Computed values

[PBE] vacancy-ordered double perovskite rubidium hexabromotellurate (Fm-3m): theoretical smallest direct gap = 2.270 eV
[LDA] TiRuNiSi2 (I-4m2): formation energy = -0.6 eV per atom
[PBE] TiLiO2 (P-3m1): theoretical band gap = 0.0 eV
[PBEsol] SnCs2Br5Cl (I4mm): bulk modulus = 11 GPa
[PBEsol] PbAgLi2 (F-43m): density of states within about 0.2 eV of the Fermi level = 0.264 states/eV per atom, mean Fermi velocity = 10.23 10⁵ m/s, shear modulus (Hill average) = 19.72 GPa, Young's modulus (Hill average) = 52.03 GPa, elastic constant C11 = 56.47 GPa, elastic constant C12 = 43.64 GPa
[PBEsol] zinc silicon nitride (P3m1), -1% equibiaxial strain in (10-10): Poisson's ratio (Hill average) = 0.295, longitudinal speed of sound in a polycrystal = 8.138 km/s, transverse speed of sound in a polycrystal = 4.387 km/s, elastic Debye temperature = 670.3 K
[PBEsol] tetragonal LaC2 (I4/mmm): volume = 16 Å³ per atom; vs observed: volume = 16.95 Å³/atom (diffraction)
[PBE] TiSiC2 (P-4m2), -3% equibiaxial strain in (110): theoretical smallest direct gap = 0.220 eV
[r²SCAN] fluorite-type lanthanum dihydride (Fm-3m), -1% equibiaxial strain in (001) (remark: without LO-TO splitting): highest zone-center phonon = 971 cm⁻¹
[GW (G0W0 from LDA)] rock-salt strontium sulphide: theoretical smallest direct gap = 4.561 eV; vs observed: smallest direct gap = 4.83 eV (NaCl type, single crystal, 2 K, direct gap at X point)
[SCAN] AlGa2InP4 (P-4m2): hole mass (harmonic mean over directions) = 0.250 m_e
[r2SCAN+rVV10] AlGaN2 (P4/mmm), [110] axis strained uniaxially by +0.75%: theoretical band gap = 1.6 eV
[r²SCAN] rock-salt sodium bromide (Fm-3m), (111) plane strained biaxially by +3%, remaining dimensions unchanged: mean distance to the nearest neighbour = 3.026 Å, shortest distance from Na to its first shell of neighbours = 3.026 Å, longest distance from Na to its first shell of neighbours = 3.026 Å
[PBEsol] magnesium germanium nitride (P3m1), +1.5% equibiaxial strain in (0001): lattice constant a = 3.257 Å, lattice constant c = 5.330 Å, density = 4.237 g/cm³, mean distance to the nearest neighbour = 1.887 Å, shortest distance from Mg to its first shell of neighbours = 2.003 Å, longest distance from Mg to its first shell of neighbours = 2.151 Å; vs observed: unstrained MgGeN2 (Pna21): density = 4.41 g/cm³ (X-ray density, X-ray powder diffraction)
[HSE06] rock-salt lead(II) telluride, at a pressure of 1 GPa: theoretical smallest direct gap = 1.042 eV; vs observed: PbTe (rocksalt, Fm-3m) at ambient pressure: smallest direct gap = 0.32 eV (300 K, direct)
[PBEsol] MgHgSeTe (Pmm2): electron effective mass = 0.06 electron masses
[HSE06@PBE] AlSrGeH (P3m1): theoretical smallest direct gap = 1.773 eV
[r²SCAN] Sn2CuPd (P-3m1): volume = 19 Å³ per atom
[PBEsol] nickeline (nickel arsenide) (P6_3/mmc), at a pressure of 2 GPa: change in volume = -1.247 %
[PBEsol] In3BP4 (P-43m): electron effective mass = 0.27 electron masses
[MACE-MPA-0 (machine-learned potential)] Al2CGe (P6_3/mmc): volume = 14 Å³ per atom
[B3LYP] Zn2MgO3 (I-4m2), [001] axis strained uniaxially by +3%: theoretical band gap = 3.5 eV; vs observed: Zn2MgO3 (alloy, P63mc): band gap = 3.99 eV (film, optical transmission)
[PBEsol] KBrO3 (R3m): shear modulus (Hill average) = 14.54 GPa, Young's modulus (Hill average) = 35.46 GPa, elastic constant C11 = 48.42 GPa, elastic constant C12 = 14.18 GPa, elastic constant C13 = 13.31 GPa
[PBEsol] AlHf2 (I4/mcm): density = 10.74 g/cm³, mean distance to the nearest neighbour = 2.785 Å, lattice constant a = 6.766 Å, lattice constant c = 5.186 Å, mean distance from the Al site to its 10 nearest neighbours = 2.823 Å; vs observed: density = 10.283 g/cm³ (X-ray), a = 6.775 Å (polycrystal, X-ray powder diffraction)
[rVV10] half-Heusler titanium cobalt antimonide, -1.2% equibiaxial strain in (001): theoretical smallest direct gap = 1.682 eV
[r²SCAN] Ta3HfC4 (P4/mmm), lattice fixed to that of HfZr3C4: density of states within about 0.2 eV of the Fermi level = 0.335 states/eV per atom
[LDA] NaCl-type rubidium iodide, at a pressure of 2 GPa: volume = 40 Å³ per atom; vs observed: RbI (Fm-3m) at ambient pressure: volume = 49.21 Å³/atom (diffraction)
[PBE] TiSiRu2 (P4/mmm): density of states within about 0.4 eV of the Fermi level = 0.117 states/eV per atom, energy of mixing from TiRu and SiRu in the Pm-3m structure = -117.6 meV/atom
[PBEsol] L10 titanium aluminide: bulk modulus = 121 GPa; vs observed: TiAl (γ, P4/mmm): bulk modulus = 111 GPa
[PET-OMAD-S (machine-learned potential)] zinc-blende gallium(III) arsenide (F-43m), +2.4% [110] uniaxial strain, lateral dimensions fixed: lowest optical phonon at the zone centre (negative if imaginary) = 244.1 cm⁻¹
[PET-MAD-S 1.6 (machine-learned potential)] Cd2SSe (P-4m2): mean lattice thermal conductivity at 300 K = 9.339 W/(m K), lattice thermal conductivity across the c axis at 300 K = 9.291 W/(m K), lattice thermal conductivity along the c axis at 300 K = 9.437 W/(m K), mean lattice thermal conductivity at 300 K with a single isotope of each element = 9.651 W/(m K)
[PBEsol] zirconium diboride (P6/mmm), lattice fixed to that of TiB2: resistivity from phonons at 300 K (in the basal plane) = 2.424 μΩ cm, resistivity from phonons at 300 K (along c) = 3.160 μΩ cm, electron-phonon coupling constant λ = 0.096, electrons' mean free path at 300 K = 86.42 nm; vs observed: unstrained ZrB2 (AlB2-type hexagonal, P6/mmm): resistivity = 10 μΩ cm (ceramic, 300 K, four-probe ac resistivity); unstrained ZrB2 (hexagonal, P6/mmm): resistivity = 9.2 μΩ cm